First-principles data

1. LuScTa2O8 (lutetium scandium tantalum oxide) in Cm: GGA-PBEsol mass density 7.655 g/cm³, average nearest-neighbor distance 1.961 angstrom, lattice parameter along the a axis 15.48 angstrom, unit-cell parameter b 3.767 angstrom, c-axis lattice parameter 5.283 angstrom, β (conventional cell) 91.72 degrees
2. fcc silver: GGA-PBEsol density of states N(E) averaged over approximately EF ± 0.2 eV 0.263 states/eV per atom, avg. Fermi velocity vF 14.16 10⁵ m/s, GH 34.89 GPa, E_Hill 95.40 GPa, elastic stiffness coefficient c11 144.3 GPa, elastic stiffness coefficient c12 107.2 GPa [experimental value: shear modulus 29 GPa (fcc), Young's modulus 76 GPa (fcc, 293 K), C11 123 GPa, C12 93.4 GPa (single crystal, 293 K)]
3. BiCuSeO in P4/nmm, at 7.5 GPa: DFT-LDA lowest optical phonon frequency at Γ (imaginary shown as negative) 67.78 cm^-1
4. β-quartz germanium dioxide, at 6 GPa: CHGNet 0.3.0+D3(BJ) (machine-learned potential) atomic volume 15 Å3/atom [experimental value: GeO2 (P42/mnm) at ambient pressure: volume 9.26 Å³/atom (diffraction)]
5. α-lithium aluminate, -1.5% uniaxial strain along [0001], other dimensions held: GW (G0W0@PBE) calculated direct gap Eg,dir 9.160 eV
6. Na6SiS in P-6m2: GGA-PBEsol atomic volume 25 Å3/atom
7. lithium bromide in P63/mmc, -1% biaxial strain in the (10-10) plane: PBE+SOC strain energy 0.742 meV atom⁻¹, mean biaxial stress (tension positive) -0.562 GPa
8. Zr3Si3N8 in R3: HSE06@PBE calculated VBM–CBM gap 3.8 eV
9. Co4InGe3 (cobalt indium germanide) in R3: GGA-PBEsol net magnetic moment μ 0.1 μB per atom
10. WMoS4 in P-6m2, +2% biaxial strain in the (0001) plane, other dimensions held: PBE+D3(BJ) (remark: without LO-TO splitting) highest optical phonon frequency at Γ 457 cm^-1
11. SnSiSe4 in P-3m1: GGA-PBE (remark: doubtful) density of states N(E) averaged over approximately EF ± 0.4 eV 0.361 states/eV per atom
12. In3AuSn in Cm, +2.4% biaxial strain in the (001) plane: GGA-PBEsol density of states N(E) averaged over approximately EF ± 0.2 eV 0.401 states/eV per atom, mean biaxial stress (tension positive) 2.060 GPa
13. Nb-Ni-Al compound NbNiAl2 in I-4m2: MACE-MPA-0 (machine-learned potential) heat of formation -0.3 eV atom⁻¹
14. Ir-Cu-Al compound IrCuAl6 in P-6m2, at 6 GPa: optB88-vdW atomic volume 15 Å3/atom
15. CoAgP4 (cobalt silver phosphide) in P21/c: SevenNet-l3i5 (machine-learned potential) heat of formation -0.2 eV atom⁻¹
16. MnGaAlS4 (manganese gallium aluminum sulfide), atomically thin sheet, on the lattice of MnGaAlSe4: GGA-PBE (remark: doubtful) electron work function 4.0 eV
17. CdSn3O4 (cadmium tin oxide), atomically thin sheet, +2% uniaxial strain in its plane, at right angles to a shortest lattice vector: GGA-PBEsol (remark: doubtful) CBM effective mass 2.29 m_0
18. Cu-Al compound Cu3Al in P-3m1, at 2 GPa: MACE-MPA-0 (machine-learned potential) atomic volume 13 Å3/atom
19. InGaAl4N6 (indium gallium aluminum nitride) in P3m1, +2.4% biaxial strain in the (11-20) plane: MACE-MPA-0+D3(BJ) (machine-learned potential) strain energy 13.99 meV atom⁻¹, mean biaxial stress (tension positive) 8.248 GPa
20. InAl5N6 (indium aluminum nitride) in Cm: HSE06@PBE calculated direct gap Eg,dir 3.959 eV
21. SiGa in Fm-3m: PW91 density of states N(E) averaged over approximately EF ± 0.2 eV 0.403 states/eV per atom, avg. Fermi velocity vF 13.72 10⁵ m/s
22. TiGeO4 in Cmmm: GGA-PBEsol (remark: without LO-TO splitting) highest optical phonon frequency at Γ 799 cm^-1
23. Mn2Ni4PbGa in R-3m: vdW-DF-cx (remark: doubtful: it includes the strain energy of another functional's geometry) heat of formation 0.0 eV atom⁻¹
24. Li3CaMnN3 (lithium calcium manganese nitride) in R-3: GGA-PBE net magnetic moment μ 0.0 μB per atom